DFT results

Q: What does PBE give for CdZnO₂ (Cm) (under uniaxial strain of -0.5% in the [010] direction)?
A: The theoretical E_gap is 0.00 eV.

Q: What does PBE give for face-centered cubic Pt?
A: The volume per atom is 15.7 Å³/atom.
Measurements on it find a volume of 15.09 Å³/atom (diffraction).

Q: What does r2SCAN give for ScVNb₂O₈ (C222) (in the ScAlNb₂O₈ lattice)?
A: The average nearest-neighbor distance is 1.968 angstrom and the ⟨d⟩ from the V site to its 6 NNs is 1.994 angstrom.

Task: estimate the PBE+D3(BJ) result for BeZnSeTe (P3m1) ((0001) plane strained biaxially by -1.5%).
Answer: volume per atom 21.6 Å³/atom

Task: estimate the PET-OMat-S (machine-learned potential) result for willemite-II Si₃N₄.
Answer: K_0 250 GPa
Experiment gives Si3N4 (P63/m) a bulk modulus of 270 GPa (equation of state).

Task: estimate the LDA result for NbP (Pnma).
Answer: volume per atom 15.7 Å³/atom

Q: What does PBEsol give for RuSe₂ (Pnnm) (in the FeSe₂ lattice)?
A: The Debye characteristic temperature from elastic data is 437.6 K.

Q: What does PET-OMat-S (machine-learned potential) give for TaIrCo2 (P4/mmm) (remark: without LO-TO splitting)?
A: The highest Γ-point phonon frequency is 235 cm-1.

Task: estimate the PBEsol result for rock-salt ScN (under uniaxial strain of -0.8% in the [110] direction).
Answer: density of states within about 0.2 eV of the Fermi energy 0.030 states/eV per atom, strain energy 1.021 meV/atom and longitudinal stress in uniaxial tension (+) or compression (−) -3.281 GPa

Task: estimate the PW91 result for Sc₂In₂AlGaN₆ (Pm) (remark: doubtful: it includes the strain energy of another functional's geometry).
Answer: formation energy -0.70 eV per atom

Q: What does r2SCAN+rVV10 give for SnWTe₄ (P2/m) (at 4 GPa)?
A: The density of states within about 0.2 eV of the Fermi energy is 0.485 states/eV per atom.

Task: estimate the PBE result for Hf₂PtNiSi₂ (P2₁/m).
Answer: volume per atom 15.5 Å³/atom